Simulation summary

CAM-B3LYP gives GeI₆ScTl (No. 149) a calculated minimum direct band gap of 5.796 eV.

HSE06+D3 predicts that Ga₃InSTe₃ (No. 156) (+2% biaxial strain in the (0001) plane, other dimensions held) has a calculated minimum direct band gap of 1.021 eV, an E_strained − E_unstrained of 6.467 meV atom⁻¹ and an average in-plane stress (tensile positive) of 1.760 GPa.

HSE06+D3 gives orthorhombic S₂Si (-0.5% uniaxial strain along [100]) a calculated minimum direct band gap of 4.506 eV, an E_strained − E_unstrained of 0.023 meV atom⁻¹ and a σ (uniaxial, tension positive) of -0.034 GPa.

DFT-r2SCAN predicts that Al₂As₃Ga (No. 156) (+0.8% biaxial strain in the (11-20) plane) has a calculated minimum direct band gap of 1.440 eV.

PBEsol+D3(BJ) gives MgS₃Se₂Zn₄ (No. 160) (+2.4% uniaxial strain along [1-100]) a calculated minimum direct band gap of 1.623 eV.

rev-vdW-DF2+SOC predicts that HfPtSSe₃ (No. 6) has a calculated minimum direct band gap of 0.498 eV.

DFT-HSE06 gives GaH₄InNa₂ (No. 38) a calculated minimum direct band gap of 1.550 eV.

HISS gives Pb₅S₄Te (No. 166) a calculated minimum direct band gap of 1.007 eV.

DFT-HSE06 predicts that HfZr2PbO8 (I-42m) (at 5 GPa) has a calculated minimum direct band gap of 3.740 eV.

evGW@r²SCAN gives SrZnAl2O5 (C2) a calculated minimum direct band gap of 6.080 eV.

GW (G0W0@HSE06) gives Al₂BaSe₆Si (No. 1) (+2.4% biaxial strain in the (010) plane, other dimensions held) a calculated minimum direct band gap of 4.318 eV.

DFT (LDA) gives Al₂GaInO₆ (No. 148) (+1% uniaxial strain along [0001], other dimensions held) a calculated minimum direct band gap of 3.283 eV.

rVV10 predicts that F₆GaInKNa (No. 216) has a calculated minimum direct band gap of 4.077 eV.

DFT-HSE06 predicts that AlGa₃NP₃ (No. 25) has a calculated minimum direct band gap of 1.504 eV, a harmonic mean of the directional hole effective masses of 0.300 mₑ, a Hill-averaged shear modulus GH of 60.91 GPa, an aggregate Young's modulus Y (VRH) of 152.9 GPa, a VRH Poisson's ratio of 0.255 and a Vickers hardness (empirical model) of 9.198 GPa.

HSE06+D3(BJ) gives AsHg₂I₂ (No. 2) (at 8 GPa) a calculated minimum direct band gap of 1.861 eV.

LDA+U gives AlO₆Sr₂Ta (No. 87) a calculated minimum direct band gap of 3.536 eV.

MN12-SX gives Ba2SrSeO6 (Fm-3m) a calculated minimum direct band gap of 4.930 eV.

PBE0 predicts that Zr2TiPt3GeSi2 (Imm2) (+2.25% shear strain between [010] and [001]) has a calculated minimum direct band gap of 2.561 eV.

DFT-HSE06 gives Mg₂SeTe (No. 166) a calculated minimum direct band gap of 2.075 eV.

DFT-HSE06 gives As₂In₃P (No. 186) a calculated minimum direct band gap of 0.689 eV. Measurements on As2In3P (alloy, F-43m) find a band gap of 0.7 eV (0 K, transmission edge and photoluminescence).

DFT-HSE06 predicts that GaAl2N3 (Imm2) (+2% biaxial strain in the (001) plane, other dimensions held) has a calculated minimum direct band gap of 4.298 eV. Experiment gives GaAl2N3 (alloy, P63mc) a band gap of 4.87 eV (film, optical transmittance and reflectance).

DFT-PBEsol predicts that Ag₂GaInSe₂Te₂ (No. 5) (+3% biaxial strain in the (001) plane) (remark: doubtful: the gap is so narrow that the bands may be crossed or inverted) has a calculated minimum direct band gap of 0.021 eV.

DFT-HSE06 predicts that MgMoO₄ (No. 15) has a calculated minimum direct band gap of 4.622 eV and a harmonic mean of the directional hole effective masses of 2.445 mₑ. Experimentally, MgMoO4 (C2/m) has a band gap of 4.97 eV (single crystal, optical absorption edge).

DFT (LDA) gives AlN₂Sc (No. 160) a calculated minimum direct band gap of 2.708 eV.

DFT-HSE06 gives HfTi3Si2C6 (P3m1) a calculated minimum direct band gap of 1.507 eV.

TASK gives MgIn2Se4 (Fd-3m) a calculated minimum direct band gap of 2.186 eV.

r²SCANh predicts that elpasolite F₆InK₂Li has a calculated minimum direct band gap of 7.566 eV.

MS-PBEl predicts that delafossite CuAlO2 (R-3m) (-1% uniaxial strain along [0001]) has a calculated minimum direct band gap of 2.608 eV.

PBE0 gives BiO₄P (No. 63) a calculated minimum direct band gap of 6.240 eV.

DFT-HSE06 gives Cd₂O₆SbY (No. 146) a calculated minimum direct band gap of 3.539 eV.

DFT-HSE06 predicts that HfMg₂O₄ (No. 12) (-2.25% biaxial strain in the (100) plane) has a calculated minimum direct band gap of 5.674 eV.

EV93 gives PbCd3SeTe3 (Pmm2) a calculated minimum direct band gap of 1.947 eV.